With DFT-PBEsol, we obtain for rock-salt LiH a ν (Hill average) of 0.068, an aggregate compressional wave velocity VP of 10.82 km/s, a shear sound speed (polycrystalline) of 7.367 km/s and a Debye temperature from elastic constants of 1204 K. When LiH (Fm-3m) is measured, the Poisson's ratio is 0.106 (isotropic average of measured elastic constants), the longitudinal speed of sound is 10.15 km/s (polycrystal, 298 K, 7Li isotope, Voigt average of single-crystal constants, ultrasound), the transverse speed of sound is 6.7 km/s (polycrystal, 298 K, 7Li isotope, shock waves) and the Debye temperature is 1190 K (calorimetric, 7Li isotope, low-temperature value).
With DFT (LDA), we obtain for sphalerite (ZnS) a ν (Hill average) of 0.315, an aggregate compressional wave velocity VP of 5.601 km/s, a shear sound speed (polycrystalline) of 2.913 km/s and a Debye temperature from elastic constants of 366.6 K. In the lab, it shows a Poisson's ratio of 0.29 (sphalerite, CVD material), a longitudinal speed of sound of 5.38 km/s (sphalerite, isotropic polycrystal average), a transverse speed of sound of 2.56 km/s (sphalerite, mean value for mineral) and a Debye temperature of 340 K (β (cubic), single crystal).
With DFT (LDA), we obtain for zinc-blende BeTe a ν (Hill average) of 0.225, an aggregate compressional wave velocity VP of 4.815 km/s, a shear sound speed (polycrystalline) of 2.869 km/s and a Debye temperature from elastic constants of 340.3 K.
With DFT-PBEsol, we obtain for zinc-blende InP in F-43m a ν (Hill average) of 0.293, an empirically predicted hardness HV of 4.836 GPa, an aggregate compressional wave velocity VP of 4.792 km/s, a shear sound speed (polycrystalline) of 2.594 km/s and a Debye temperature from elastic constants of 293.1 K. Experimentally, it has a Poisson's ratio of 0.292 (isotropic average of measured elastic constants), a Knoop hardness of 535 kgf/mm², or 5.25 GPa (cubic, 298 K), a longitudinal speed of sound of 5.13 km/s (zincblende, 300 K), a transverse speed of sound of 3.1 km/s (zincblende, 300 K) and a Debye temperature of 420 K (cubic, 300 K).
Calculations on cubic BAs ([111] axis strained uniaxially by +1.5%) with DFT-PBEsol yield a ν (Hill average) of 0.139, an aggregate compressional wave velocity VP of 7.636 km/s, a shear sound speed (polycrystalline) of 4.943 km/s and a Debye temperature from elastic constants of 674.5 K. Experiment gives unstrained BAs (cubic, F-43m) a Poisson's ratio of 0.22. Experiment gives unstrained BAs (zincblende, F-43m) a Debye temperature of 800 K.
Calculations on rock-salt KBr in No. 225 with DFT-PBEsol yield a ν (Hill average) of 0.279, an aggregate compressional wave velocity VP of 3.091 km/s, a shear sound speed (polycrystalline) of 1.711 km/s and a Debye temperature from elastic constants of 173.9 K. In the lab, it shows a Poisson's ratio of 0.3 (rocksalt), a longitudinal speed of sound of 3.075 km/s (isotropic speed), a transverse speed of sound of 1.695 km/s (isotropic speed) and a Debye temperature of 177 K (calorimetric, low-temperature limit).
Calculations on TaNb2CN2 in No. 187 with DFT-PBEsol yield a ν (Hill average) of 0.238, an aggregate compressional wave velocity VP of 7.605 km/s, a shear sound speed (polycrystalline) of 4.457 km/s and a Debye temperature from elastic constants of 664.9 K.
With DFT-PBEsol, we obtain for Ti3NbN4 in No. 221 a ν (Hill average) of 0.229, an aggregate compressional wave velocity VP of 9.622 km/s, a shear sound speed (polycrystalline) of 5.702 km/s and a Debye temperature from elastic constants of 883.5 K.
With PET-OMAD-S (machine-learned potential), we obtain for KF in Fm-3m a ν (Hill average) of 0.260, an aggregate compressional wave velocity VP of 4.628 km/s, a shear sound speed (polycrystalline) of 2.636 km/s and a Debye temperature from elastic constants of 328.6 K. Experimentally, KF (Fm-3m) has a Poisson's ratio of 0.28, a longitudinal speed of sound of 4.63 km/s (rock salt, 300 K, Hill average of single-crystal constants, ultrasonic pulse), a transverse speed of sound of 2.549 km/s (rock salt, 300 K, Hill average of single-crystal constants, ultrasonic pulse) and a Debye temperature of 336 K (measured at about half the Debye temperature).
Calculations on rock-salt SrSe in No. 225 with DFT-PBE yield a ν (Hill average) of 0.230, an aggregate compressional wave velocity VP of 4.180 km/s, a shear sound speed (polycrystalline) of 2.474 km/s and a Debye temperature from elastic constants of 259.2 K.
Calculations on VNbCN in Pmm2 with DFT-PBEsol yield a ν (Hill average) of 0.260, an aggregate compressional wave velocity VP of 8.784 km/s, a shear sound speed (polycrystalline) of 5.003 km/s and a Debye temperature from elastic constants of 772.4 K.
With DFT-PBE, we obtain for CsCaH3 in No. 221 a ν (Hill average) of 0.177, an aggregate compressional wave velocity VP of 4.077 km/s, a shear sound speed (polycrystalline) of 2.553 km/s and a Debye temperature from elastic constants of 309.7 K.
With DFT-PBEsol, we obtain for 3C-GaP a ν (Hill average) of 0.240, an empirically predicted hardness HV of 8.036 GPa, an aggregate compressional wave velocity VP of 6.113 km/s, a shear sound speed (polycrystalline) of 3.576 km/s and a Debye temperature from elastic constants of 434.3 K. Experiment gives it a Poisson's ratio of 0.31 (single crystal), a nanoindentation hardness of 10.9 GPa (load 0.01 N), a longitudinal speed of sound of 6.32 km/s (298 K), a transverse speed of sound of 3.75 km/s and a Debye temperature of 446 K (300 K).
Calculations on LuRh3B in Pm-3m with DFT-PBEsol yield a ν (Hill average) of 0.288, an aggregate compressional wave velocity VP of 5.470 km/s, a shear sound speed (polycrystalline) of 2.985 km/s and a Debye temperature from elastic constants of 411.0 K.
With DFT-PBEsol, we obtain for ZnO in No. 216 (at 6 GPa) a ν (Hill average) of 0.409, an aggregate compressional wave velocity VP of 6.047 km/s, a shear sound speed (polycrystalline) of 2.368 km/s and a Debye temperature from elastic constants of 355.6 K. In the lab, ZnO (P63mc) at ambient pressure shows a Poisson's ratio of 0.348 (ceramic, 298 K, 1.8% porosity), a longitudinal speed of sound of 6.33 km/s, a transverse speed of sound of 3 km/s and a Debye temperature of 419 K (298 K, from elastic constants, sound velocities).
Calculations on Sr in No. 225 with DFT-PBEsol yield a ν (Hill average) of 0.276. When it is measured, the Poisson's ratio is 0.28 (fcc, polycrystal, derived from measured elastic moduli).
With DFT-PBEsol, we obtain for half-Heusler ZrNiSn in F-43m a ν (Hill average) of 0.253, an aggregate compressional wave velocity VP of 5.491 km/s, a shear sound speed (polycrystalline) of 3.157 km/s and a Debye temperature from elastic constants of 393.7 K. In the lab, it shows a Poisson's ratio of 0.249 (half-Heusler, polycrystal, hot-pressed) and a Debye temperature of 398 K (from elastic constants, speeds of sound).
Calculations on cubic PbF2 (at 20 GPa) with DFT-PBEsol yield a ν (Hill average) of 0.450, an aggregate compressional wave velocity VP of 4.434 km/s, a shear sound speed (polycrystalline) of 1.340 km/s and a Debye temperature from elastic constants of 187.1 K. In the lab, PbF2 (fluorite, Fm-3m) at ambient pressure shows a longitudinal speed of sound of 3.43 km/s (polycrystal) and a transverse speed of sound of 1.72 km/s (polycrystal). In the lab, PbF2 (β, Fm-3m) at ambient pressure shows a Poisson's ratio of 0.33 and a Debye temperature of 218 K.
Calculations on KTaO3 in No. 221 (at 2 GPa) with DFT-PBEsol yield a ν (Hill average) of 0.244, an aggregate compressional wave velocity VP of 7.409 km/s, a shear sound speed (polycrystalline) of 4.314 km/s and a Debye temperature from elastic constants of 612.5 K. As measured, KTaO3 (Pm-3m) at ambient pressure has a Poisson's ratio of 0.27. As measured, KTaO3 (cubic perovskite, Pm-3m) at ambient pressure has a Debye temperature of 594 K (from elastic constants, low-temperature limit).
With DFT-PBEsol, we obtain for cubic BaSnO3 in No. 221 a ν (Hill average) of 0.237, an aggregate compressional wave velocity VP of 6.265 km/s, a shear sound speed (polycrystalline) of 3.680 km/s and a Debye temperature from elastic constants of 503.1 K. Experimentally, BaSnO3 (Pm-3m) has a Poisson's ratio of 0.22 (ceramic, 298 K, 95% dense, derived from measured E and G), a longitudinal speed of sound of 6150 m/s (cubic, single crystal, 298 K, flux-grown), a transverse speed of sound of 3.81 km/s (at 95% of the theoretical density, at room temperature, by ultrasonic pulse-echo, on a sintered polycrystal) and a Debye temperature of 522 K (cubic, ceramic, from elastic constants, about 95% dense, ultrasonic pulse-echo).
With DFT-PBEsol, we obtain for 3C-SiC in No. 216 (at 2 GPa) a ν (Hill average) of 0.177, an aggregate compressional wave velocity VP of 12.17 km/s, a shear sound speed (polycrystalline) of 7.622 km/s and a Debye temperature from elastic constants of 1151 K. Experimentally, SiC (3C, F-43m) at ambient pressure has a Debye temperature of 1200 K. Experimentally, SiC (F-43m) at ambient pressure has a Poisson's ratio of 0.2 (chemical vapour deposited). Experimentally, SiC (cubic, F-43m) at ambient pressure has a longitudinal speed of sound of 11.2 km/s. Experimentally, SiC (phase not stated) at ambient pressure has a transverse speed of sound of 7600 m/s (ceramic, 1.8% porosity).
Calculations on antifluorite Na2S in Fm-3m (at 6 GPa) with DFT-PBEsol yield a ν (Hill average) of 0.331, an aggregate compressional wave velocity VP of 6.093 km/s, a shear sound speed (polycrystalline) of 3.060 km/s and a Debye temperature from elastic constants of 377.4 K.
Calculations on rock-salt RbCl (at 2 GPa) with DFT-PBE yield a ν (Hill average) of 0.330, an aggregate compressional wave velocity VP of 3.468 km/s, a shear sound speed (polycrystalline) of 1.746 km/s and a Debye temperature from elastic constants of 180.3 K. Experiment gives RbCl (Fm-3m) at ambient pressure a longitudinal speed of sound of 3.08 km/s (at 298 K) and a Debye temperature of 165 K. Experiment gives RbCl (NaCl structure, Fm-3m) at ambient pressure a Poisson's ratio of 0.298 (polycrystal, 298 K, Voigt-Reuss-Hill average of single-crystal constants, from single-crystal elastic constants). Experiment gives RbCl (rock salt, Fm-3m) at ambient pressure a transverse speed of sound of 1.65 km/s (300 K, Hill average of single-crystal elastic constants, resonance).
Calculations on LiF in No. 225 with DFT-PBE yield a ν (Hill average) of 0.218, an aggregate compressional wave velocity VP of 7.112 km/s, a shear sound speed (polycrystalline) of 4.269 km/s and a Debye temperature from elastic constants of 691.7 K. In the lab, it shows a Poisson's ratio of 0.216 (rock salt, 295 K, adiabatic, Hill average from single-crystal constants, ultrasonic pulse), a longitudinal speed of sound of 7.203 km/s (rock salt, 297 K, adiabatic, Hill average from single-crystal constants, resonance), a transverse speed of sound of 4.285 km/s (rock salt, 297 K, adiabatic, Hill average from single-crystal constants, resonance) and a Debye temperature of 732 K (calorimetric, low-temperature specific heat).
Calculations on cubic Laves phase ZrMo2 with DFT-PBEsol yield a ν (Hill average) of 0.365, an aggregate compressional wave velocity VP of 5.672 km/s, a shear sound speed (polycrystalline) of 2.611 km/s and a Debye temperature from elastic constants of 335.3 K. Experiment gives ZrMo2 (Fd-3m) a longitudinal speed of sound of 5.733 km/s (C15 Laves, polycrystal, 0.7% porosity, sample contains 5% Mo, pulse-echo ultrasound) and a transverse speed of sound of 2762 m/s, or 2.762 km/s (C15 Laves, polycrystal, 0.7% porosity, sample contains 5% Mo, pulse-echo ultrasound).
Calculations on rock-salt PbTe with DFT-PBE yield a ν (Hill average) of 0.241, an aggregate compressional wave velocity VP of 3.006 km/s, a shear sound speed (polycrystalline) of 1.757 km/s and a Debye temperature from elastic constants of 177.0 K. Measurements on it find a Poisson's ratio of 0.26, a longitudinal speed of sound of 2910 m/s (rock-salt, ultrasonic), a transverse speed of sound of 1559 m/s and a Debye temperature of 125 K (cubic, single crystal).
Calculations on cubic SrCl2 with DFT-PBEsol yield a ν (Hill average) of 0.328, an aggregate compressional wave velocity VP of 4.299 km/s, a shear sound speed (polycrystalline) of 2.178 km/s and a Debye temperature from elastic constants of 240.9 K. In experiments on SrCl2 (Fm-3m), the Poisson's ratio is 0.328 (fluorite, 300 K, Hill average from single-crystal constants, resonance), the longitudinal speed of sound is 4.122 km/s (fluorite), the transverse speed of sound is 2.178 km/s (fluorite, 300 K, Hill average from single-crystal constants, resonance) and the Debye temperature is 236.7 K (fluorite, 298 K, from elastic constants, from Hill average velocities, Brillouin scattering elastic constants).
Calculations on rock-salt BaTe in Fm-3m (+0.75% uniaxial strain along [110]) with DFT-PBEsol yield a ν (Hill average) of 0.265, an aggregate compressional wave velocity VP of 3.258 km/s, a shear sound speed (polycrystalline) of 1.843 km/s and a Debye temperature from elastic constants of 175.5 K.
Calculations on rock-salt KCl in Fm-3m with DFT-r2SCAN yield a ν (Hill average) of 0.257, an aggregate compressional wave velocity VP of 4.009 km/s, a shear sound speed (polycrystalline) of 2.293 km/s and a Debye temperature from elastic constants of 241.2 K. As measured, it has a Poisson's ratio of 0.279 (295 K, Voigt-Reuss-Hill average of measured elastic constants), a longitudinal speed of sound of 3.947 km/s (rock salt, single crystal, 298 K, Hill average of single-crystal elastic constants, ultrasonic pulse), a transverse speed of sound of 2.187 km/s (rock salt, 295 K, Hill average from single-crystal elastic constants, ultrasonic pulse) and a Debye temperature of 231 K (calorimetric, from low-temperature T^3 dependence).
With PET-OMAD-S (machine-learned potential), we obtain for antiperovskite La3AlN in Pm-3m a ν (Hill average) of 0.297, an aggregate compressional wave velocity VP of 4.236 km/s, a shear sound speed (polycrystalline) of 2.275 km/s and a Debye temperature from elastic constants of 255.2 K.
Calculations on antifluorite Na2Te with PET-OMAD-S (machine-learned potential) yield a ν (Hill average) of 0.286, an aggregate compressional wave velocity VP of 3.243 km/s, a shear sound speed (polycrystalline) of 1.774 km/s and a Debye temperature from elastic constants of 185.9 K.
Calculations on geversite (PtSb2) with DFT-PBEsol yield a ν (Hill average) of 0.283, an aggregate compressional wave velocity VP of 4.341 km/s, a shear sound speed (polycrystalline) of 2.389 km/s and a Debye temperature from elastic constants of 281.0 K. As measured, it has a Debye temperature of 325 K (single crystal, 300 K, calorimetric, approximate, heat capacity).